orthorhombic V2B3 (space group #63)
functional: r²SCAN, from the Fermi surface
average plasma frequency: 4.56 eV

MgHf3N4 (space group I4/mmm)
functional: r²SCAN, from the Fermi surface
average plasma frequency: 6.10 eV

CaRhIn4 (space group Pmma)
functional: r²SCAN, from the Fermi surface
average plasma frequency: 3.67 eV

orthorhombic Sc2Si (space group #62)
functional: r²SCAN, from the Fermi surface
average plasma frequency: 1.78 eV

rhombohedral ordered Hf0.5Zr0.5N (space group #166)
functional: r²SCAN, from the Fermi surface
average plasma frequency: 7.79 eV

tetragonal RbBa2Bi2O7 (space group #107)
functional: r²SCAN, from the Fermi surface
average plasma frequency: 2.51 eV

tetragonal ScZrSn (space group #129)
functional: r²SCAN, from the Fermi surface
average plasma frequency: 2.72 eV

Sc2AsSe (space group R-3m)
functional: r²SCAN, from the Fermi surface
average plasma frequency: 4.47 eV

rhombohedral Ca2Pd3Au (space group #166)
functional: r²SCAN, from the Fermi surface
average plasma frequency: 4.26 eV

monoclinic Sc3Te2S2 (space group #12)
functional: r²SCAN, from the Fermi surface
average plasma frequency: 2.77 eV

LaHf3N4 (space group P63/mmc)
functional: r²SCAN, from the Fermi surface
average plasma frequency: 5.10 eV

Ti2NbPd (space group P4/mmm)
functional: r²SCAN, from the Fermi surface
average plasma frequency: 5.03 eV

tetragonal NbNi5Cu2 (space group #139)
functional: r²SCAN, from the Fermi surface
average plasma frequency: 3.06 eV

hexagonal InTi4N3 (space group #194)
functional: r²SCAN, from the Fermi surface
average plasma frequency: 1.73 eV

V2GaN MAX phase
functional: r²SCAN, from the Fermi surface
average plasma frequency: 2.77 eV

ScTi3N4 (space group Cmmm)
functional: r²SCAN, from the Fermi surface
average plasma frequency: 5.97 eV
measured: Ti0.75Sc0.25N (alloy, Fm-3m): plasma energy 6.7 eV (film, spectroscopic ellipsometry)